crystal	space group	system	experiment	method	remark	result
Ga4NP3	Amm2	-	-	r²SCAN	-	formation energy per atom -0.37 eV/atom
Mg4ScAg3	Im-3m	-	-	LDA (VWN)	-	density of electronic states g(E) within roughly 0.4 eV on either side of the Fermi level 0.701 states/eV per atom
Ca4SiGeO8	F222	-	-	BLYP+D3(BJ)	-	cell volume per atom 13.6 Å3/atom
Zn3Hg2S2Te3	R3m	-	-	r²SCAN	-	cell volume per atom 27.4 Å3/atom
Pb2MgI6	C2/m	-3% uniaxial strain along [010]	-	v2-sregTM	-	calculated lowest direct bandgap 2.854 eV
Ag2CuCoCa4N2	I4/mmm	-	-	vdW-DF-cx	-	net magnetic moment μ 0.11 μ_B/atom
CdMnSe2	R-3m	on the lattice of MnHgSe2	-	optPBE-vdW	-	calculated band gap Eg 0.00 eV
ordered Mg0.75Cd0.25Te	P-4m2	-	-	HSE06	without LO-TO splitting	highest Γ-point phonon frequency 282 cm-1
Heusler FeCo2Ge	Fm-3m	+1.6% uniaxial strain along [111]	unstrained FeCo2Ge (Fm-3m): saturation moment per atom = 1.42 μB (polycrystal, saturation magnetisation at 5 K)	AM05+SOC	-	net magnetic moment μ 1.37 μ_B/atom
CuRuLa2C	P4/mmm	-	-	PBEsol	-	elastic constant C33 354.3 GPa; elastic constant C44 14.32 GPa; unscreened plasma energy averaged over polarisation directions 4.343 eV; ab-plane unscreened plasma frequency 3.772 eV; Drude plasma energy ħω_p along the c axis 5.303 eV; mean ρ0 × λ over crystal directions 14.75 10⁻¹⁶ Ω m²
Zn2MgSSe2	Cm	-	-	r²SCAN	-	hole eff. mass (directional harmonic avg.) 0.436 m₀
Li2CsF3	I4/mmm	-	-	HSE06	-	formation energy per atom -2.88 eV/atom
GaAl2Zr6C3	C2/m	-2% biaxial strain in the (001) plane	-	r²SCAN	-	lowest optical-branch frequency at the BZ center (negative for an imaginary mode) 91.25 cm-1
AlLu	Pm-3m	+1.6% uniaxial strain along [001], other dimensions held	-	r2SCAN+SOC	-	density of electronic states g(E) within roughly 0.2 eV on either side of the Fermi level 0.380 states/eV per atom; Fermi velocity averaged over the Fermi surface 6.874 10⁵ m/s; strain energy per atom 1.402 meV/atom; axial stress under uniaxial loading (tensile positive) 1.316 GPa
ordered Ti0.5Hf0.5C	R-3m	-	-	r²SCAN	without LO-TO splitting	highest Γ-point phonon frequency 716 cm-1
ordered Sn0.6Si0.4	Imm2	-1% uniaxial strain along [010]	-	r²SCAN	-	lowest optical-branch frequency at the BZ center (negative for an imaginary mode) 39.34 cm-1